Computed values

TaWMo2C4 [P3m1] by r²SCAN → electronic DOS in a window of about ±0.4 eV centered on the Fermi energy 0.333 states/eV per atom
PdAuAg4 [C2/m], (010) facet, film thickness 4.1 Å by PBEsol → theoretical electronic band gap 0.00 eV
Mg2GeO4 [P-3m1] by PBEsol → total (electronic + ionic) dielectric constant 8.6
hcp Co [P63/mmc], substitutional Hf atom, site fraction 1/36 by r²SCAN → a-axis length 2.491 angstrom, unit-cell parameter c 4.060 angstrom, average of the 12 shortest interatomic distances from the doping site 2.595 angstrom, relative change in volume per atom 3.095 %
AlIn2Se3 [P1], freestanding sheet, 2-layer by HSE06+D3 → mean nearest-neighbour distance 2.492 angstrom, thickness t measured between outermost atomic centres 13.71 angstrom, mean layer spacing 8.547 angstrom
ordered In0.375Ga0.625P0.75As0.25 [R3m] by r2SCAN+rVV10 → theoretical largest gap near E_F 0.682 eV, theoretical energy separation between the highest filled and lowest empty states 0.682 eV
Sc6ZnTe2 [P-62m], (10-10) facet, film thickness 20.0 Å by BEEF-vdW (remark: doubtful: it includes the strain energy of another functional's geometry) → γ_surf 0.90 J/m2
Sr2MgRhO6 [I4/m], neutral Sr monovacancy, pure-element reservoirs, 30-atom supercell by HSE06 (remark: not the ground state; doubtful: it includes the strain energy of another functional's geometry) → formation enthalpy 9.57 eV
RbK2Cl3 [Immm], (010) facet, film thickness 9.5 Å by TPSS → VBM depth below vacuum 6.16 eV
Y3PbGeSi2 [P-1] by r²SCAN → volumetric mass density 6.207 g/cm3, mean nearest-neighbour distance 2.680 angstrom, a-axis length 5.884 angstrom, b lattice parameter 7.557 angstrom, unit-cell parameter c 8.388 angstrom, mean separation ⟨d⟩ between germanium and its 9 closest neighbors 3.058 angstrom
ScRhCuSi2 [I-4m2], (100) facet, film thickness 3.8 Å by HISS (remark: doubtful: it includes the strain energy of another functional's geometry) → γ_surf 1.77 J/m2
MgMn2Rh3 [P4/mmm], (110) facet, film thickness 8.5 Å by HSE06 (remark: doubtful: it includes the strain energy of another functional's geometry) → γ_surf 1.65 J/m2
Zr3Rh2AuAl3 [P-62m], (10-10) facet, film thickness 6.3 Å by r²SCAN → work function 3.93 eV
ordered Hg0.5Zn0.5S0.25Te0.75 [Cm] by SevenNet-l3i5 (machine-learned potential) → K_0 39 GPa
Pd2Ga2Al, thin (10-10)-oriented layer, ~11 Å thick, indexed on the ordered crystal's axes, outermost Ga replaced by Zn by HSEsol → work function 4.38 eV
Pt2B [Pnnm], (010) surface, 13.9 Å film by r2SCAN+SOC → γ_surf 2.09 J/m2
RbAuI4O12 [C2] by r²SCAN → a-axis length 13.65 angstrom, b lattice parameter 5.543 angstrom, unit-cell parameter c 8.402 angstrom; vs measured: a = 13.538, b = 5.474, c = 8.394 Å (single crystal, 293 K, single-crystal X-ray diffraction, on the paper's own axes)
Ti5Si [Cmmm], Mn atom occupying a Ti lattice site (site 1 of 3), site fraction 1/30 by MACE-MPA-0 (machine-learned potential) (remark: doubtful: it relaxed to a cell whose proportions differ from the given one's by over 8%) → substitution energy E_sub 0.25 eV
Mn4IrPt3Sn4 [P-43m] by TM → ΔH_f -0.25 eV atom⁻¹
Au2Cu4Sn3Bi3 [P3m1], neutral Cu monovacancy (site 1 of 4), simulation box of 36 atoms by LDA → electronic DOS in a window of about ±0.4 eV centered on the Fermi energy 0.422 states/eV per atom
Sr2GaAl7 [P-4m2], Sn substituting for Ga, 1 in 4 by vdW-DF-cx → electronic DOS in a window of about ±0.4 eV centered on the Fermi energy 0.279 states/eV per atom
ReCl2Br2 [Immm], Se atom occupying a Cl lattice site, site fraction 1/12 by TASK → net μ_spin per cell 1.001 Bohr magnetons, largest local spin magnetic moment μ_spin 1.865 Bohr magnetons
MgZr2 [C2/m], Hf atom occupying a Zr lattice site, site fraction 1/24 by r2SCAN+SOC → electronic DOS in a window of about ±0.4 eV centered on the Fermi energy 0.739 states/eV per atom
TlAuSe [C2/m], Bi atom occupying a Se lattice site, site fraction 1/12 by optPBE-vdW → electronic DOS in a window of about ±0.4 eV centered on the Fermi energy 0.130 states/eV per atom